## InSeI (C2/m)
HSE06+D3(BJ) results
volume: 32.4 Å³/atom
experiment: InSeI (I41/a): volume 36.45 Å³/atom (diffraction)

## layered lithium cobalt dioxide, uniaxial strain ε = +3.6% along [1-100]
r²SCAN+rVV10 results
volume: 8.0 Å³/atom
experiment: unstrained LiCoO2 (R-3m): volume 8.04 Å³/atom (298 K, diffraction)

## NaAuSnSe2 (P2/c)
PBEsol results
volume: 26.3 Å³/atom

## intermetallic Al3Ru2 (P-3m1, trigonal)
r²SCAN results
volume: 15.3 Å³/atom

## Sr2TiGeO6 (Fm-3m, cubic)
PBEsol results
volume: 11.4 Å³/atom

## CdTl4Sb4Te (R3m, rhombohedral)
HSE12s results
volume: 36.7 Å³/atom

## Ga2PSb (Pmc21, orthorhombic)
PET-OMat-S (machine-learned potential) results
volume: 25.2 Å³/atom

## Ca2CuO2Cl (R-3m, rhombohedral)
LDA+U results
volume: 17.0 Å³/atom

## calcium tin fluoride (CaSnF6) (P312, trigonal), pressurized to 8 GPa
r²SCAN results
volume: 12.9 Å³/atom

## IrPd (P4/mmm)
PET-OMat-S (machine-learned potential) results
volume: 14.8 Å³/atom

## barium titanium oxide (Ba3Ti2O7) (Fmm2, orthorhombic), pressurized to 7.5 GPa
PBEsol results
volume: 13.3 Å³/atom

## intermetallic Ti3Rh (Pm-3n, cubic)
LDA results
volume: 14.8 Å³/atom

## monoclinic scandium sesquioxide, uniaxial strain ε = -0.75% along [001]
r²SCAN+rVV10 results
volume: 11.0 Å³/atom
experiment: unstrained Sc2O3 (Ia-3): volume 11.96 Å³/atom (diffraction)

## MgGaP (P4/nmm)
HSE06 results
volume: 19.5 Å³/atom

## intermetallic Cu3Al (P63/mmc, hexagonal)
EAM (force field) results
volume: 13.2 Å³/atom

## niobium titanium carbide (NbTi3C4) (Cmmm, orthorhombic)
PET-OMat-S (machine-learned potential) results
volume: 10.5 Å³/atom